First-principles data

Zr2PdAu3 (P4mm); optB88-vdW; atomic volume 18.5 A^3/atom
Au2MgScSi2 (P-6m2); r²SCAN; atomic volume 17.5 A^3/atom
GePdSiZr (Pmn2_1); r2SCAN+SOC; atomic volume 16.6 A^3/atom
BaCd5 (P6/mmm); r2SCAN+SOC; atomic volume 26.3 A^3/atom
AuInNiSn (P3m1), +0.75% (11-20) biaxial strain; PBEsol; atomic volume 19.3 A^3/atom
La2RuP (Amm2); PBEsol; atomic volume 22.9 A^3/atom
PSc2Se (P4/mmm); TM; atomic volume 19.2 A^3/atom
Ag2SiS3 (Cc), at 8 GPa; r²SCAN; atomic volume 18.1 A^3/atom
BiI3Mg3 (Pm); LDA; atomic volume 37.3 A^3/atom
HfNiSi (P4/nmm); N12; atomic volume 14.5 A^3/atom
AlGaPt5 (P4/mmm); r2SCAN+SOC; atomic volume 15.6 A^3/atom
HgZn4SeTe4 (Cm), +1.5% biaxial strain in the (001) plane; r²SCAN; atomic volume 28.9 A^3/atom
NiPt2Rh (P4/mmm); HSE06; atomic volume 14.0 A^3/atom
GaOSc3 (Pm-3m); r²SCAN; atomic volume 16.3 A^3/atom
CoO2Se2Sr2Zn (P3m1), ε_[11-20] = -0.5%, uniaxial; r2SCAN+rVV10 (remark: not the ground state); atomic volume 20.0 A^3/atom
Ba2ClLuO3 (P4/nmm); PBEsol; atomic volume 19.3 A^3/atom
C3GeSi2 (Cm), +1% (001) biaxial strain; PET-OMat-S (machine-learned potential); atomic volume 11.7 A^3/atom
AsB2N (P-4m2), ε_[001] = +1.6%, uniaxial; GFN1-xTB (tight binding); atomic volume 9.6 A^3/atom
CdS3Te2Zn4 (R3m); Stillinger-Weber (force field); atomic volume 24.2 A^3/atom
Al3Fe2Mn (P4/mmm), at 8 GPa; PBEsol; atomic volume 11.4 A^3/atom
VCr3 (Immm); r2SCAN+rVV10; atomic volume 11.6 A^3/atom
LaO3Y (P-3m1), at 7.5 GPa; PBEsol; atomic volume 13.9 A^3/atom
AgF6Na (R-3m), at 1.5 GPa; PET-OMat-S (machine-learned potential); atomic volume 13.5 A^3/atom
HfNi (P4/nmm); HSE06; atomic volume 16.2 A^3/atom
Pb5Se4Te (I4/mmm); r²SCAN; atomic volume 30.6 A^3/atom
HfZrSe2Te2 (Cm), +3% biaxial strain in the (100) plane; r2SCAN+D3(BJ); atomic volume 29.4 A^3/atom
C3Si5 (Amm2), at 4 GPa; TM; atomic volume 11.7 A^3/atom
SeSr2Te (P4/mmm); r²SCAN; atomic volume 34.5 A^3/atom
BiS6Sb3 (Cm), at 1 GPa; rVV10; atomic volume 25.6 A^3/atom
BaSrCa2O4 (Cmmm); HSE06; atomic volume 16.7 A^3/atom
BaCaIn2Mg2 (P-3m1); LAK; atomic volume 32.5 A^3/atom
herzenbergite (SSn), +2% (100) biaxial strain; r²SCAN; atomic volume 26.3 A^3/atom [observed: unstrained SSn (Pnma): volume = 24.54 Å³/atom (diffraction)]